Relaxed structures from a DFT study of AlSb (F-43m) with Be on 3.12% of the Al sites (5.4×10²⁰ cm⁻³); periodic array of neutral dopants, at the undoped r2SCAN+rVV10 lattice

They can include metastable forms, forms that only their symmetry keeps from distorting, and reference structures, such as a clean host or a free molecule. Many lattices were held, and may come from another functional.

A doped cell (31 Al, 1 Be and 32 Sb atoms), relaxed in r2SCAN on the undoped crystal's lattice:
64
Lattice="12.3163 0 0 0 12.3163 0 0 0 12.3163" pbc="T T T"
Al 3.037 3.041 0.024
Al 9.275 9.279 0.025
Sb 1.437 1.44 1.437
Sb 10.876 10.878 1.437
Sb 7.707 1.538 1.537
Sb 4.605 4.608 1.531
Sb 10.777 4.608 1.536
Sb 1.535 7.709 1.536
Sb 7.706 7.71 1.531
Sb 4.606 10.78 1.536
Al 3.037 0.027 3.037
Al 0.025 3.04 3.037
Al 12.289 9.278 3.037
Al 9.276 12.29 3.037
Al 6.156 3.075 3.072
Al 3.072 6.159 3.072
Al 9.24 6.16 3.071
Al 6.156 9.244 3.072
Sb 4.605 1.535 4.605
Sb 10.776 1.539 4.605
Sb 1.531 4.608 4.605
Sb 7.697 4.619 4.615
Sb 4.615 7.701 4.615
Sb 10.78 7.711 4.605
Sb 1.535 10.78 4.606
Sb 7.707 10.784 4.606
Al 6.156 0.001 6.156
Al 12.314 0.002 6.156
Al 3.071 3.075 6.157
Al 9.24 3.076 6.156
Al 6.155 6.16 6.156
Al 12.314 6.16 6.156
Al 3.071 9.244 6.156
Al 9.24 9.244 6.157
Sb 1.535 1.539 7.707
Sb 7.707 1.534 7.707
Sb 4.615 4.618 7.698
Sb 10.781 4.608 7.707
Sb 1.531 7.711 7.707
Sb 7.697 7.7 7.698
Sb 4.605 10.784 7.707
Sb 10.777 10.78 7.707
Al 6.156 3.075 9.24
Al 3.071 6.16 9.24
Al 9.24 6.159 9.24
Al 6.156 9.244 9.24
Al 9.276 0.028 9.275
Al 12.287 3.04 9.276
Al 0.025 9.279 9.276
Al 3.037 12.291 9.276
Sb 4.606 1.539 10.777
Sb 1.535 4.609 10.777
Sb 7.707 4.608 10.782
Sb 4.604 7.711 10.781
Sb 10.776 7.71 10.777
Sb 7.707 10.78 10.777
Sb 10.876 1.44 10.876
Sb 1.437 10.879 10.877
Be -0.001 0.001 12.314
Al 6.157 0.001 12.314
Al 9.276 3.039 12.289
Al 6.155 6.16 12.314
Al 12.314 6.159 12.314
Al 3.037 9.279 12.29
